Simulation summary

With PBE0, we obtain for AlB2-type MgB2 (space group P6/mmm) a volume per atom of 10 Å³ per atom. In experiments on it, the volume is 9.68 Å³/atom (diffraction).
Calculations on CeCoIn5 (space group P4/mmm) with HSE06+D3 yield a volume per atom of 22 Å³ per atom. In experiments on it, the volume is 22.80 Å³/atom (diffraction).